Simulation summary

* AlAsO4 (P3121), +1.5% biaxial strain in the (0001) plane, other dimensions held: PET-OMat-S (machine-learned potential) energy relative to the unstrained cell 1.393 meV/atom, mean in-plane stress, positive in tension 0.993 GPa
* Ta1 W1 (Cmm2): GGA-PBEsol volume 16.5 Å³/atom
* V₂O₅ (vanadium pentoxide) (P-1), under 12 GPa: HSE06 (remark: doubtful: the cell isn't fully relaxed) theoretical band gap 2.93 eV; vs experiment: V2O5 (Pmmn) at ambient pressure: band gap 2.06 eV (powder, diffuse reflectance)
* Ca1 Pb2 Sn1 Te4 (P4/mmm), cell parameters taken from SrPb₂SnTe₄: GGA-PBEsol (remark: doubtful) mean electronic relative permittivity 24.07, long-wavelength refractive index (mean over directions) 4.906
* Ge2 N8 Si3 Sn1 (R-3m): PET-OMat-S+D3(BJ) (machine-learned potential) shear modulus (Hill average) 185.5 GPa, Young's modulus (Hill average) 441.0 GPa, elastic constant C11 514.3 GPa, elastic constant C12 121.0 GPa, elastic constant C13 80.00 GPa, elastic constant C33 535.7 GPa
* Fe7 Mn2 (P-31m): PET-OMat-S (machine-learned potential) (remark: not the ground state; without LO-TO splitting) top optical phonon 241 cm-1
* Hf1 N4 Ti1 Zr2 (I4/mmm): rev-vdW-DF2 density of states within about 0.2 eV of the Fermi level 0.355 states/eV per atom
* Al1 As1 Ga4 Sb4 (I-4m2): r²SCAN+SOC volume 27.7 Å³/atom
* Mg2 S1 Se2 Zn1 (P3m1), cell parameters taken from Cd₂ZnSSe₂: GGA-PBEsol lowest optical phonon at the zone centre (negative if imaginary) 31.49 cm⁻¹
* Cs1 Mn1 Se2 (I-4m2): r²SCAN energy of formation -0.99 eV/atom
* Ge2 S3 Se1 Sn2 (Cm): HSE06 theoretical band gap 0.21 eV
* tetragonal silver gallium sulfide, -1.5% (001) biaxial strain: DD-r²SCANH theoretical band gap 2.62 eV; vs experiment: unstrained AgGaS2 (chalcopyrite, I-42d): band gap 2.73 eV (300 K)
* As1 In5 N2 P2 (R3m), +2.4% equibiaxial strain in (0001), other strain components zero: TASK density of states within about 0.2 eV of the Fermi level 0.059 states/eV per atom
* C5 Si3 Ta1 Ti1 (P3m1): LDA energy of formation -0.01 eV/atom
* C1 Sc6 Sn2 (P-3m1): MACE-MPA-0 (machine-learned potential) elastic constant C44 31.24 GPa, Poisson's ratio (Hill average) 0.204, longitudinal speed of sound in a polycrystal 4.960 km/s, transverse speed of sound in a polycrystal 3.025 km/s, elastic Debye temperature 361.7 K
* ZnHfBi (P4/nmm): HISS density of states within about 0.4 eV of the Fermi level 0.331 states/eV per atom
* SrCaAl2Si2O8F2 (C2): r²SCAN+D3(BJ)-ATM hole mass (harmonic mean over directions) 2.999 m_e, highest zone-centre vibration of the computed cell 966.9 cm⁻¹, energy of mixing from CaAlSiO4F and SrAlSiO4F in the C2/c structure 1.036 meV/atom
* Ba1 Ca1 Li2 P2 (P-3m1): GGA-PBEsol mean electron mass 0.45 m_e
* SrYIr4 (F-43m): PET-MAD-S 1.6 (machine-learned potential) (remark: without LO-TO splitting) top optical phonon 188 cm-1
* In1 Sc2 Te2 Y1 (P4mm), -0.8% (001) biaxial strain: r²SCAN strain normal to the (001) plane 0.709 %
* Cs2AuAs (Cmcm): MACE-MPA-0 (machine-learned potential) (remark: doubtful: it relaxed to a cell whose proportions differ from the given one's by over 8%) bulk modulus 17 GPa
* Au3 In1 (Pmmn), -0.75% (001) biaxial strain: r²SCAN theoretical band gap 0.00 eV
* Au2AgInSb (P3m1): GGA-PBEsol (remark: without LO-TO splitting) top optical phonon 130 cm-1
* Mn2WCo3Pt3Ni3 (P-1): r²SCAN mean distance from W to its 12 nearest neighbours 2.618 Å
* Cl2 F1 Rb1 (P4/mmm), uniaxial [100] strain of +1%, laterally clamped: SCAN theoretical smallest direct gap 2.714 eV
* Ba2O (P4/nmm): OFR2 volume 40.2 Å³/atom
* Pt7In (Fm-3m): LDA (remark: doubtful) density of states within about 0.2 eV of the Fermi level 1.082 states/eV per atom
* Ba2 In1 O6 Ru1 (Fm-3m), +1.5% equibiaxial strain in (111), other strain components zero: LDA (remark: not the ground state) largest spin moment on one atom 1.838 μB
* Ir1 La1 Sn3 (I4mm): GGA-PBEsol elastic constant C33 138.5 GPa, elastic constant C44 14.06 GPa, Poisson's ratio (Hill average) 0.367, longitudinal speed of sound in a polycrystal 3.662 km/s, transverse speed of sound in a polycrystal 1.677 km/s, elastic Debye temperature 193.3 K
* Pt1 Ta1 (Pmma): LDA (remark: without LO-TO splitting) top optical phonon 183 cm-1
* As1 Ba1 Br2 Sb1 Sr3 (Pm): GGA-PBEsol (remark: doubtful) mean electron mass 0.39 m_e
* Ag2CdGeSe3Te (Cm), +0.8% biaxial strain in the (010) plane: HSE06 volume 28.3 Å³/atom